Hg2ZnSeTe2 (space group Imm2) by Stillinger-Weber (force field) → volume 30 Å³ per atom
PbCdSeTe (space group R3m), (11-20) face, 8.5 Å thick film by MS2 (remark: doubtful: it includes the strain energy of another functional's geometry) → surface energy 0.3 J/m²
R8 Ge (space group R-3), Ga substituting for Ge (site 1 of 2), 1 in 32 by rSCAN → density of states within about 0.4 eV of the Fermi level 0.118 states/eV per atom
β-Si3N4, (0001) face, 4.4 Å thick film by r2SCAN meta-GGA (remark: doubtful: it includes the strain energy of another functional's geometry) → surface energy 3.2 J/m² [lab value: Si3N4 (phase not stated): mean surface energy 1.8 J/m² (clean powder)]
3R-MoSSe, two-dimensional crystal, 2-layer-thick film by rVV10 → calculated band gap 0.6 eV [lab value: MoSSe (Janus 1H monolayer, P3m1): optical gap 1.75 eV (monolayer, 77 K, photoluminescence)]
beta-PbO, two-dimensional crystal, 2-layer-thick film by PBE+D3(BJ) → cleavage energy 0.4 J/m²
PtNi3Al4 (space group P4/mmm), (110) surface, 4.1 Å film by DFT (PBEsol) → mean distance to the nearest neighbour 2.453 Å, distance between the film's outermost nuclei 2.205 Å, shortest distance between two atoms 2.429 Å
RuIr (space group P4/mmm), (110) face, 3.8 Å thick film by DFT-LDA → density of states within about 0.2 eV of the Fermi level 1.895 states/eV per atom
BiSbSTe2 (space group R3m) by PET-OMAD-S+D3(BJ) (machine-learned potential) → formation energy -0.3 eV per atom
CuPt-ordered In0.5Al0.5P (space group R3m), (11-20) face, 8.0 Å thick film by HSEsol → calculated band gap 2.1 eV [lab value: In0.5Al0.5P (zincblende random alloy, F-43m): smallest direct gap 2.6 eV (film, low-temperature optical absorption)]
PdNi3Si4 (space group Pm), neutral Si-on-Ni antisite defect (site 3 of 3), 32-atom supercell, referenced to the pure elements by DFT (PBE) (remark: doubtful: it includes the strain energy of another functional's geometry) → formation energy 2.8 eV
zinc-blende SnC (space group F-43m), (110) surface, 10.7 Å film, hydrogen-capped by DFT (PBE) → surface energy relative to the bulk and H2 molecules -0.220 J/m²
ordered Sc0.5Al0.5N (space group P4/mmm) by r2SCAN+D3(BJ)-ATM → volume 10 Å³ per atom
ordered InP0.5Sb0.5, (11-20) thin film, approx. thickness: 9 Å, orientation: {110} (parent cubic basis), substitution: As for outermost Sb by revPBE+D3(BJ) → electron affinity 4.0 eV
cubic SrF2, (311) face, 10.4 Å thick film by DFT (PBEsol) → calculated smallest direct gap 5.482 eV
fluorite-type CoSi2 (space group Fm-3m), (111) surface, 6.2 Å film by rVV10 → density of states within about 0.2 eV of the Fermi level 0.569 states/eV per atom
cotunnite-type CaH2 (space group Pnma), Y substituting for Ca, 1 in 8 by r2SCAN meta-GGA → lattice constant a 5.849 Å, lattice constant b 3.572 Å, lattice constant c 6.757 Å, mean distance from the doped site to its 9 nearest neighbours 2.287 Å, change in volume per atom -0.616 %
ordered Ga0.25Al0.75N (space group P-42m), neutral Li at an interstitial site, biaxially strained by -3% in the (001) plane, cell of 32 atoms by DFT (PBEsol) → largest shift of a host atom 0.114 Å
hexagonal close-packed Y, (10-10) face, 9.3 Å thick film by DFT (PBEsol) → mean distance to the nearest neighbour 3.413 Å, distance between the film's outermost nuclei 7.093 Å, shortest distance between two atoms 3.379 Å
Hf3ZrS8 (space group P-3m1), sheet, 2 layers by PBE0@PBE → electron affinity 4.6 eV
MgZnO2 (space group P3m1), Cu substituting for Zn (site 3 of 4), 1 in 12 by DFT (PBE) → net spin moment of the cell 1 μB, largest spin moment on one atom 0.561 μB
CsTl3Pb4Br12 (space group Pm) by DFT (PBE) → mean distance from Cs to its 9 nearest neighbours 3.853 Å, mean distance from Tl to its 9 nearest neighbours 3.737 Å
Zn2Ti3O8 (space group R-3m) by DFT (PBEsol) → lattice constant a 5.951 Å, lattice constant c 14.11 Å
Cs4Pb4BrCl11 (space group Pm) by DFT (PBEsol) → volume 33 Å³ per atom
LiBeAs (space group P4/nmm), (100) face, 5.6 Å thick film by DFT (PBEsol) (remark: doubtful: it includes the strain energy of another functional's geometry) → surface energy 0.8 J/m²
Co2NiSi6 (space group P-3m1), Sb substituting for Si (next to 1 Co and 3 Ni), 1 in 24 by DFT (PBEsol) → lattice constant a 3.802 Å, lattice constant c 9.267 Å, mean distance from the doped site to its 4 nearest neighbours 2.417 Å, change in volume per atom 2.400 %
GaTeCl (space group Pnnm) by PBE+D3(BJ) → volume 28 Å³ per atom [lab value: volume 28.80 Å³/atom (diffraction)]
Cs2HfS3 (space group P2_1/m) by DFT (PBEsol) → lattice constant a 8.265 Å, lattice constant b 3.856 Å, lattice constant c 10.81 Å, density 5.248 g/cm³, mean distance to the nearest neighbour 2.761 Å, β of the conventional cell 97.09 °
Zr3C2N (space group P-31m), O-on-C substitution (site 1 of 3), 1/12 substitution by SevenNet-l3i5 (machine-learned potential) → substitution energy -4.1 eV
Cu2Sb-type MnAlGe (space group P4/nmm) by DFT-LDA → density of states within about 0.4 eV of the Fermi level 0.596 states/eV per atom, spin polarisation near the Fermi level -29.63 %, largest spin moment on one atom 1.921 μB [lab value: ordered moment 1.7 μB (Cu2Sb type, for Mn, M(I) site)]
Mg3CTe (space group Pm-3m), Se-on-Te substitution, 1/8 substitution by vdW-DF-cx (remark: doubtful: it includes the strain energy of another functional's geometry) → substitution energy -0.7 eV
KNa2BN2 (space group I4/mmm), Pb-on-Na substitution, 1/10 substitution by MACE-MPA-0 (machine-learned potential) → substitution energy 2.3 eV